According to PBEsol, the fergusonite yttrium niobate(110) surface [No. 15] (film thickness 9.5 Å) has an IP of 5.34 eV.
According to HSE06@PBE, the (100) surface of HfO2 [Pca21] (7.8 Å film) has an IP of 8.36 eV.
At the revPBE+D3(BJ) level, the InAlO$_{3}$(11$\bar{2}$0) surface [No. 161] (film thickness 5.1 Å) shows an IP of 6.18 eV.
At the PBE0@PBE level, the Ga$_{3}$AlAs$_{4}$(010) surface [No. 8] (film thickness 9.9 Å) shows an IP of 5.91 eV.
According to HSE06, a sheet of In3Sb3Se2STe6 (remark: doubtful) has an IP of 5.90 eV.
According to HSE06, the (110) surface of ThSiO4 [I41/amd] (7.6 Å film) has an IP of 8.05 eV.
At the rev-vdW-DF2 level, an atomically thin sheet of α-germanium selenide [No. 62] (2-layer slab) shows an IP of 4.70 eV. Experimentally, GeSe (orthorhombic (GeS-type, Pnma)) has an ionisation energy of 5.47 eV (photoemission).
At the PBE+D3(BJ) level, the wurtzite cadmium telluride(11$\bar{2}$0) surface (film thickness 11.6 Å) shows an IP of 5.36 eV. Measurements on CdTe (F-43m) find an ionisation energy of 5.72 eV.